Simulation summary

With HSE06, we obtain for In3PdRh2Mg3 (P-62m) a V/N of 17.7 Å^3/atom.
Calculations on Pd2CaAs3P (Imm2) with PET-MAD-S 1.6 (machine-learned potential) yield a V/N of 21.7 Å^3/atom.
Calculations on Pt2Nb (Immm) (+1% [010] uniaxial strain) with r2SCAN yield a V/N of 15.9 Å^3/atom. In the lab, unstrained Pt2Nb (Immm) shows a volume of 15.60 Å³/atom (diffraction).
With PBEsol, we obtain for MnRuAl (P4/nmm) a V/N of 12.3 Å^3/atom.
Calculations on V (Pm-3n) with PBEsol yield a V/N of 13.2 Å^3/atom. When V (Im-3m) is measured, the volume is 13.89 Å³/atom (diffraction).
Calculations on Sc2Sr3O5Te (P4/mmm) with N12 yield a V/N of 16.9 Å^3/atom.
Calculations on Ga2CdPt2 (P-3m1) with PET-OMat-S (machine-learned potential) yield a V/N of 18.3 Å^3/atom.
Calculations on PdPt5 (P2/m) with r2SCAN yield a V/N of 15.2 Å^3/atom.